## GaNiPt₄ (#65)
r2SCAN results
heat of formation: -0.36 eV/atom

## FeMnBr₄ (#166), neutral H at an interstitial site (Hᵢ), cell size N_atoms = 24
r²SCAN+rVV10 results
remark: doubtful: the cell, or its vacuum, may be too small for this result
mean density of states in a window of roughly ±0.4 eV centred on E_F: 0.104 states/eV per atom

## Cd2SPo (I-42d), (110) surface, 6.7 Å film
HSEsol results
EA: 3.81 eV

## Ga₂ZnY (#123)
r2SCAN results
lattice parameter a: 4.242 Å
lattice parameter c: 4.175 Å

## UAsS (#129), neutral As vacancy defect (Vac_As), cell size N_atoms = 24
LDA results
mean density of states in a window of roughly ±0.4 eV centred on E_F: 1.802 states/eV per atom
degree of spin polarisation around E_F: 56.08 %
largest local magnetic moment (spin contribution): 1.704 μB

## ZnNi₄(110) surface (#87), 11.8 Å thick layer
HSE06 results
mean density of states in a window of roughly ±0.2 eV centred on E_F: 0.279 states/eV per atom
degree of spin polarisation around E_F: -5.96 %
largest local magnetic moment (spin contribution): 0.985 μB

## GaInS₃ (#36)
LAK results
computed bandgap energy: 2.74 eV
expt.: GaInS3 (P61): band gap 2.73 eV (imaging spectroscopic ellipsometry)

## Co5Ag2Cu (P3m1), Cd substituting for Ag (next to 6 Ag and 6 Co), 25% Cd
TM results
mean density of states in a window of roughly ±0.4 eV centred on E_F: 0.774 states/eV per atom
degree of spin polarisation around E_F: -59.32 %
net spin magnetic moment per cell: 17.05 μB
largest local magnetic moment (spin contribution): 1.818 μB

## Al₃NiPt₂TiHf₂ (#38)
r2SCAN results
calculated density: 10.61 g/cc
average nearest-neighbor distance: 2.590 Å
lattice parameter a: 3.439 Å
lattice parameter b: 12.12 Å
lattice parameter c: 7.016 Å
average distance from Hf to its 11 nearest neighbors: 2.901 Å

## Sn₂InMg₇(100) surface (#139), 4.8 Å thick layer
HSE06 results
mean density of states in a window of roughly ±0.2 eV centred on E_F: 0.450 states/eV per atom

## ZnIr₆Ti₅(001) surface (#71), 18.5 Å thick layer
optPBE-vdW results
remark: doubtful: it includes the strain energy of another functional's geometry
surface formation energy: 2.41 J/m2

## ordered Mg₀.₅Zn₀.₅S₀.₅Se₀.₅ (#6), Br incorporated on the Se sublattice (Br_Se) (site 3 of 4), with 25% bromine
EV93 results
computed widest DOS gap near the Fermi level E_F: 2.295 eV
computed E_LUMO − E_HOMO: 0.000 eV